Computed values

According to HSE06 hybrid DFT, β-Ga2O3 (biaxially strained by -1.5% in the (010) plane) has an average volume per atom of 10 Å³ per atom. In the lab, unstrained Ga2O3 (C2/m) shows a volume of 10.44 Å³/atom (273 K, diffraction). According to DFT (PBEsol), Ag2HgSnS2Te2 [Fmm2, orthorhombic] has an average volume per atom of 28 Å³ per atom. At the DFT (PBEsol) level, calcium magnesium antimonide (CaMg2Sb2) [P-3m1, trigonal] shows an average volume per atom of 28 Å³ per atom. In experiments on it, the volume is 28.51 Å³/atom (diffraction). According to BEEF-vdW, hafnium zirconium carbide (Hf2ZrC3) [I4/mmm, tetragonal] has an average volume per atom of 13 Å³ per atom. According to HSE06+D3(BJ), ZrMoS3Te [P3m1, trigonal] (4 GPa) has an average volume per atom of 19 Å³ per atom. According to PET-OMat-S (machine-learned potential), TiCu2Al intermetallic [Fm-3m, cubic] (+3% uniaxial deformation along [110]) has an average volume per atom of 14 Å³ per atom. In experiments on unstrained TiCu2Al (Fm-3m), the volume is 13.66 Å³/atom (diffraction). According to PET-OMat-S (machine-learned potential), delafossite AgInO2 [R-3m, rhombohedral] (+2.4% uniaxial deformation along [1-100]) has an average volume per atom of 16 Å³ per atom. Experiment gives unstrained AgInO2 (R-3m) a volume of 14.63 Å³/atom (diffraction). According to HISS, Zn2Cd2Se2TeS [P1, triclinic] has an average volume per atom of 26 Å³ per atom. According to DFT-LDA, TiNbNi2Zn2 intermetallic [P-3m1, trigonal] (20 GPa) has an average volume per atom of 12 Å³ per atom. According to HISS+SOC, cesium actinium telluride (CsAcTe2) [R-3m, rhombohedral] has an average volume per atom of 46 Å³ per atom. According to r2SCAN+D3(BJ), HfSiS4 [I41/amd, tetragonal] has an average volume per atom of 21 Å³ per atom. At the PET-OMat-S (machine-learned potential) level, scandium silver sulfide (ScAgS2) [P3m1, trigonal] shows an average volume per atom of 21 Å³ per atom.